## rhombohedral Mg$_5$O$_7$Zn$_2$ (R$\bar{3}$m, no. 166)
MACE-MPA-0 (machine-learned potential) results
stiffness matrix element C44: 71.35 GPa

## rhombohedral Ga$_5$N$_6$Sc (R3, no. 146), neutral interstitial nitrogen, cell size N$_{atoms}$ = 24
DFT (PBE) results
net spin magnetization integrated over the cell: 1 Bohr magnetons
largest local magnetic moment (spin contribution): 0.672 Bohr magnetons

## hexagonal MoN$_3$W$_2$ (P$\bar{6}$m2, no. 187), (11$\bar{2}$0) facet, 8.5 Å thick film
DFT (PBE) results
work function φ: 4.2 eV

## tetragonal Br$_4$K$_2$Pd (P4/mmm, no. 123)
DFT (PBEsol) results
calculated largest energy gap near the Fermi level: 1.539 eV
calculated gap between the highest occupied and lowest unoccupied levels: 1.129 eV
measured: optical gap = 1.82 eV (single crystal, 8 K, optical absorption)

## ZrSiS (P4/nmm), neutral S vacancy, 24-atom cell, from the pure elements
PET-OMat-S (machine-learned potential) results
energy of formation: 3.4 eV

## CuAu-ordered Ga2AsP (P-4m2)
revPBE results
cell volume per atom: 23 Å^3/atom

## Ti (Fm-3m)
DFT (PBEsol) results
cell volume per atom: 17 Å^3/atom
measured: Ti (P63/mmc): volume = 17.66 Å³/atom (diffraction)

## GaAl2As3, (010) film, about 12 Å thick ({110} on the underlying cubic axes), with P for the outermost As
DFT (PBE) results
electron affinity: 4.2 eV

## rhombohedral Bi$_3$Se$_4$ (R$\bar{3}$m, no. 166)
rVV10 results
electronic density of states near the Fermi level (within about 0.2 eV): 0.391 states/eV per atom

## orthorhombic Al$_3$CoRu$_2$ (Cmmm, no. 65)
DFT (PBEsol) results
cell volume per atom: 13 Å^3/atom

## wurtzite CSi
DFT (PBEsol) results
calculated E$_{gap}$: 2.1 eV
measured: band gap = 3.3 eV (2H, indirect)

## monoclinic Bi$_4$S$_5$Se (Pm, no. 6)
HSE06@PBE results
calculated smallest valence-to-conduction band gap at the same k-point: 0.929 eV